Calculated properties

| crystal | space group | system | theory | remark | volume [Å³/atom] | expt. |
|---|---|---|---|---|---|---|
| SnCoO3 | No. 148 | - | DFT-PBE | not the ground state | 12 | - |
| NbSi5C6 | P3m1 | - | WC | - | 11 | - |
| Cu2Ir | No. 139 | under biaxial strain of -1% in the (110) plane | CHGNet 0.3.0 (machine-learned potential) | - | 13 | - |
| rock-salt BaS | Fm-3m | - | DFT-r2SCAN | - | 33 | volume 32.58 Å³/atom (diffraction) |
| ordered Ba0.5Sr0.5TiO3 | No. 123 | +1.5% [001] uniaxial strain | DFT-PBE | - | 13 | - |
| In2GaY2As | No. 38 | pressure: 0.5 GPa | DFT (LDA) | - | 22 | - |
| WO3 | P4/nmm | -1% biaxial strain in the (100) plane | DFT-PBEsol | - | 14 | unstrained WO3 (P4/nmm): volume 13.83 Å³/atom (diffraction) |
| Ag4AsF | No. 166 | pressure: 5 GPa | DFT-PBEsol | - | 16 | - |
| cubic ZrSrO3 | - | - | DFT-PBEsol | - | 14 | ZrSrO3 (Pnma): volume 13.79 Å³/atom (diffraction) |
| ordered Mg0.25Zn0.75S0.25Se0.75 | No. 6 | - | DFT (LDA) | - | 22 | - |
| AgCuO | Cmme | +1% uniaxial strain along [001] | DFT-PBEsol | - | 15 | - |
| TaTiO4 | No. 109 | - | SevenNet-l3i5 (machine-learned potential) | - | 12 | - |
| Ge5Sn | No. 189 | - | DFT (LDA) | - | 23 | - |
| AlCuSSe | No. 160 | - | DFT (LDA) | - | 19 | - |
| ordered Ga0.5Al0.5P | No. 160 | under biaxial strain of +2.4% in the (0001) plane | DFT-PBEsol | - | 21 | - |
| ordered Ga0.5Al0.5N | No. 156 | under biaxial strain of +0.75% in the (0001) plane | PET-OMat-S (machine-learned potential) | - | 11 | - |
| Ga3P2As | No. 44 | - | PET-OMAD-S+D3(BJ) (machine-learned potential) | - | 20 | - |
| Sn4C3Ge | No. 25 | - | rev-vdW-DF2 | - | 19 | - |
| ordered Zr0.5Ti0.5Se2 | No. 164 | - | PBE+D3(BJ) | - | 22 | Zr0.5Ti0.5Se2 (P2/m): volume 23.13 Å³/atom (diffraction) |
| TaAg | P4/nmm | - | optB88-vdW | - | 18 | - |
| Cr2Pb2K2O7 | No. 147 | - | PBE+U | - | 19 | - |
| B2 YZn | Pm-3m | - | PET-OMat-S (machine-learned potential) | - | 23 | volume 22.56 Å³/atom (diffraction) |
| GeSiCSn | No. 160 | +2% [0001] uniaxial strain | MACE-MPA-0 (machine-learned potential) | - | 19 | - |
| Fe4Zr3Sb2 | No. 189 | - | PET-OMAD-S (machine-learned potential) | - | 16 | - |